First-principles data

With HISS+SOC, we obtain for CsCl-type ruthenium aluminide ((110) biaxial strain, ε = -1.6%) a theoretical band gap of 0.0 eV. As measured, unstrained RuAl (Pm-3m) has a band gap of 0 eV (metallic, no gap).
With HSE12s, we obtain for SnHfSSe3 (Pm) a theoretical band gap of 0.3 eV.